Simulation summary

Ga1 In1 S2, 2D form, on the lattice of InGaSe2 by DFT-LDA (remark: doubtful) => VBM depth below vacuum 6.19 eV
Cu1 O2 S1 V1 [P4/mmm] by MACE-MPA-0 (machine-learned potential) => G_VRH 52.12 GPa, aggregate Young's modulus Y (VRH) 135.4 GPa, elastic constant C11 395.9 GPa, elastic constant C12 44.31 GPa, elastic constant C13 29.29 GPa, elastic constant C33 137.6 GPa
F12 Li2 Ti1 W1 [R-3m], -3% biaxial strain in the (0001) plane by PET-MAD-S 1.6+D3(BJ) (machine-learned potential) => V/N 14.7 Å³ per atom
NiAs-type MoN [P63/mmc], at 5 GPa by DFT (PBE) => unit-cell parameter a 2.843 Å, unit-cell edge length c 5.670 Å, mass per unit volume 9.202 g/cm³, average nearest-neighbour interatomic distance 2.169 Å, shortest N nearest-neighbour distance 2.169 Å, longest N bond length in the first coordination shell 2.169 Å [observed: MoN (hexagonal) at ambient pressure: density = 9.2 g/cm³ (298 K)]
Ge1 Li1 Tl1 [P63mc] by r2SCAN meta-GGA => N(E) within ~0.2 eV of E_F 0.120 states/eV per atom
Cr [Im-3m] by DFT (PBE) (remark: doubtful) => V/N 11.5 Å³ per atom [observed: volume = 11.99 Å³/atom (diffraction)]
Bi2 O6 Sn1 Zn1 [R3] by DFT (PBEsol) => V/N 13.4 Å³ per atom
Pb2TiSnO6 [P4/mmm] by SevenNet-0 (machine-learned potential) => ΔE_f -1.86 eV atom⁻¹
CaC2-type lanthanum dicarbide by DFT (PBEsol) => N(E) within ~0.2 eV of E_F 0.326 states/eV per atom, mean Fermi speed 7.484 10⁵ m/s, direction-averaged ω_p 5.815 eV, intraband plasma energy for polarisation parallel to the basal plane 5.426 eV, bare c-axis plasma frequency ω_p,c 6.523 eV, directionally averaged resistivity–mean free path product 12.16 10⁻¹⁶ Ω m²
wurtzite MgTe [P63mc] by DFT (PBE) => calculated bandgap 2.37 eV [observed: band gap = 3.49 eV (β, wurtzite, direct)]
Co2PtPd [Pmmm], spins ferromagnetic by DFT-LDA => N(E) within ~0.4 eV of E_F 1.307 states/eV per atom, electron spin polarization in an energy window around E_F -63.67 %, maximum local spin moment 1.838 Bohr magnetons
Cu2 In2 S1 Se3 [C2], +3% biaxial strain in the (100) plane by DFT-LDA => unit-cell parameter a 12.33 Å, b lattice parameter 5.804 Å, unit-cell edge length c 5.814 Å, mass per unit volume 5.659 g/cm³, average nearest-neighbour interatomic distance 2.367 Å, shortest Se nearest-neighbour distance 2.391 Å
boron nitride [P63/mmc], -1% biaxial strain in the (0001) plane by vdW-DF-cx (remark: without LO-TO splitting) => highest-frequency Γ mode without LO–TO splitting 1404 1/cm [observed: unstrained BN (hexagonal, AA' stacking, P63/mmc): highest zone-centre phonon = 1366 cm⁻¹ (Raman spectroscopy)]
tin dioxide [P3221] by DFT (PBEsol) => V/N 16.4 Å³ per atom [observed: SnO2 (P42/mnm): volume = 11.97 Å³/atom (diffraction)]
Hg2 S1 Se1 [P3m1], -0.75% biaxial strain in the (0001) plane by PBE0 => calculated bandgap 0.00 eV
H4 Mg1 O4 Zn1 [C2/m], +0.75% uniaxial strain along [010] by DFT-LDA => V/N 7.3 Å³ per atom